{"compound": "rutile SnO2", "space_group": "P42/mnm", "measured": "highest zone-centre phonon = 776 cm⁻¹ (rutile, B2g Raman)", "method": "GGA-PBEsol", "remark": "without LO-TO splitting", "highest phonon wavenumber at q = 0 (without LO–TO splitting) [cm⁻¹]": 733}
{"compound": "tetragonal YCuAl5", "space_group": "P4/mmm", "method": "SevenNet-l3i5 (machine-learned potential)", "remark": "without LO-TO splitting", "highest phonon wavenumber at q = 0 (without LO–TO splitting) [cm⁻¹]": 312}
{"compound": "orthorhombic Cu2CaGeS2Te2", "space_group": "Fmm2", "method": "SevenNet-l3i5 (machine-learned potential)", "remark": "without LO-TO splitting", "highest phonon wavenumber at q = 0 (without LO–TO splitting) [cm⁻¹]": 313}
{"compound": "tetragonal CoCuAl", "space_group": "I4mm", "system": "-2.4% uniaxial strain along [110]", "method": "GGA-PBEsol", "remark": "without LO-TO splitting", "highest phonon wavenumber at q = 0 (without LO–TO splitting) [cm⁻¹]": 333}
{"compound": "orthorhombic OsOBr2", "space_group": "Immm", "system": "on the lattice of OsOCl2", "method": "HSE06+D3(BJ)", "remark": "without LO-TO splitting", "highest phonon wavenumber at q = 0 (without LO–TO splitting) [cm⁻¹]": 908}
{"compound": "monoclinic VRh", "space_group": "P2/m", "system": "+2% biaxial strain in the (001) plane", "method": "r²SCAN", "remark": "without LO-TO splitting", "highest phonon wavenumber at q = 0 (without LO–TO splitting) [cm⁻¹]": 292}
{"compound": "Zr3MnO", "space_group": "Pm-3m", "system": "-1% uniaxial strain along [110]", "method": "GGA-PBEsol", "remark": "without LO-TO splitting", "highest phonon wavenumber at q = 0 (without LO–TO splitting) [cm⁻¹]": 566}
{"compound": "trigonal Sn3Ge2S10", "space_group": "P-3m1", "system": "-1.6% biaxial strain in the (0001) plane", "method": "rVV10", "remark": "without LO-TO splitting", "highest phonon wavenumber at q = 0 (without LO–TO splitting) [cm⁻¹]": 359}
{"compound": "rhombohedral In4AlN2Sb3", "space_group": "R3m", "method": "r²SCAN", "remark": "without LO-TO splitting", "highest phonon wavenumber at q = 0 (without LO–TO splitting) [cm⁻¹]": 684}
{"compound": "Cs2SeI4", "space_group": "I4/mmm", "system": "+1.2% biaxial strain in the (001) plane", "method": "optB88-vdW", "remark": "without LO-TO splitting", "highest phonon wavenumber at q = 0 (without LO–TO splitting) [cm⁻¹]": 140}
{"compound": "rhombohedral Ti2CoAl3", "space_group": "R-3m", "system": "at 8 GPa", "method": "SevenNet-l3i5 (machine-learned potential)", "remark": "without LO-TO splitting", "highest phonon wavenumber at q = 0 (without LO–TO splitting) [cm⁻¹]": 632}
{"compound": "C15 LaIr2", "method": "GGA-PBEsol", "remark": "without LO-TO splitting", "highest phonon wavenumber at q = 0 (without LO–TO splitting) [cm⁻¹]": 199}
{"compound": "tetragonal ZrCrN", "space_group": "P4/nmm", "method": "GGA-PBEsol", "remark": "without LO-TO splitting", "highest phonon wavenumber at q = 0 (without LO–TO splitting) [cm⁻¹]": 544}
{"compound": "orthorhombic CuAsS2", "space_group": "Pnma", "method": "PET-MAD-S 1.6 (machine-learned potential)", "remark": "without LO-TO splitting", "highest phonon wavenumber at q = 0 (without LO–TO splitting) [cm⁻¹]": 375}
{"compound": "cubic Zr3TiO8", "space_group": "P-43m", "system": "+1.6% biaxial strain in the (001) plane", "method": "r²SCAN", "remark": "without LO-TO splitting", "highest phonon wavenumber at q = 0 (without LO–TO splitting) [cm⁻¹]": 732}
{"compound": "tetragonal ZrPd2Au", "space_group": "I4/mmm", "system": "at 5 GPa", "method": "r²SCAN", "remark": "without LO-TO splitting", "highest phonon wavenumber at q = 0 (without LO–TO splitting) [cm⁻¹]": 188}
{"compound": "hexagonal W2Mo3C5", "space_group": "P-6m2", "method": "MACE-MPA-0 (machine-learned potential)", "remark": "without LO-TO splitting", "highest phonon wavenumber at q = 0 (without LO–TO splitting) [cm⁻¹]": 647}
{"compound": "tetragonal vanadium diantimonide (VSb2)", "space_group": "I4/mcm", "system": "on the lattice of FeSb2", "method": "HISS", "remark": "without LO-TO splitting", "highest phonon wavenumber at q = 0 (without LO–TO splitting) [cm⁻¹]": 208}
{"compound": "rhombohedral Hf2GaO", "space_group": "R3m", "method": "MACE-MPA-0 (machine-learned potential)", "remark": "doubtful: it relaxed to a cell whose proportions differ from the given one's by over 8%; without LO-TO splitting", "highest phonon wavenumber at q = 0 (without LO–TO splitting) [cm⁻¹]": 320}
{"compound": "A15 Mo3Sn", "space_group": "Pm-3n", "system": "-1.6% biaxial strain in the (110) plane", "method": "HSE", "remark": "without LO-TO splitting", "highest phonon wavenumber at q = 0 (without LO–TO splitting) [cm⁻¹]": 266}
{"compound": "ZrZnIn2", "space_group": "P4/mmm", "system": "at 1.5 GPa", "method": "r²SCAN", "remark": "without LO-TO splitting", "highest phonon wavenumber at q = 0 (without LO–TO splitting) [cm⁻¹]": 214}
{"compound": "trigonal SnVS3Se", "space_group": "P3m1", "method": "r2SCAN+D3(BJ)", "remark": "without LO-TO splitting", "highest phonon wavenumber at q = 0 (without LO–TO splitting) [cm⁻¹]": 368}
{"compound": "monoclinic Ag2Ga2S3Te", "space_group": "C2", "system": "+1.5% biaxial strain in the (010) plane, other dimensions held", "method": "PET-OMat-S (machine-learned potential)", "remark": "without LO-TO splitting", "highest phonon wavenumber at q = 0 (without LO–TO splitting) [cm⁻¹]": 301}
{"compound": "Pb3S2Se", "space_group": "C2/c", "system": "-1.6% biaxial strain in the (001) plane", "method": "PET-OMat-S (machine-learned potential)", "remark": "without LO-TO splitting", "highest phonon wavenumber at q = 0 (without LO–TO splitting) [cm⁻¹]": 206}
{"compound": "hexagonal AlIn2GaO6", "space_group": "P-6m2", "method": "PET-OMat-S (machine-learned potential)", "remark": "without LO-TO splitting", "highest phonon wavenumber at q = 0 (without LO–TO splitting) [cm⁻¹]": 699}
{"compound": "monoclinic Ga3P2Sb", "space_group": "Cm", "system": "on the lattice of Ga3As2Sb", "measured": "Ga3P2Sb (alloy, F-43m): highest zone-centre phonon = 335 cm⁻¹ (film, Raman scattering)", "method": "CHGNet 0.3.0 (machine-learned potential)", "remark": "without LO-TO splitting", "highest phonon wavenumber at q = 0 (without LO–TO splitting) [cm⁻¹]": 260}
{"compound": "orthorhombic NBT (NaBiTi2O6)", "space_group": "Imm2", "system": "on the lattice of NaBiHf2O6", "method": "r2SCAN+D3(BJ)-ATM", "remark": "without LO-TO splitting", "highest phonon wavenumber at q = 0 (without LO–TO splitting) [cm⁻¹]": 783}
{"compound": "orthorhombic Be2PN3", "space_group": "Cmc2_1", "system": "at 2.5 GPa", "method": "GGA-PBEsol", "remark": "without LO-TO splitting", "highest phonon wavenumber at q = 0 (without LO–TO splitting) [cm⁻¹]": 1023}
{"compound": "monoclinic La4S2TeSeH4", "space_group": "C2/m", "system": "+2.4% biaxial strain in the (001) plane, other dimensions held", "method": "GGA-PBEsol", "remark": "without LO-TO splitting", "highest phonon wavenumber at q = 0 (without LO–TO splitting) [cm⁻¹]": 1045}
{"compound": "rhombohedral CaCdAsCl", "space_group": "R-3m", "system": "on the lattice of CaZnAsCl", "method": "PET-OMAD-S+D3(BJ) (machine-learned potential)", "remark": "without LO-TO splitting", "highest phonon wavenumber at q = 0 (without LO–TO splitting) [cm⁻¹]": 285}
{"compound": "L12 Ni3Ge", "space_group": "Pm-3m", "system": "+1.6% uniaxial strain along [111]", "method": "PET-OMat-S (machine-learned potential)", "remark": "without LO-TO splitting", "highest phonon wavenumber at q = 0 (without LO–TO splitting) [cm⁻¹]": 288}
{"compound": "Zr3TiBi2P2", "space_group": "P3m1", "method": "GGA-PBEsol", "remark": "without LO-TO splitting", "highest phonon wavenumber at q = 0 (without LO–TO splitting) [cm⁻¹]": 393}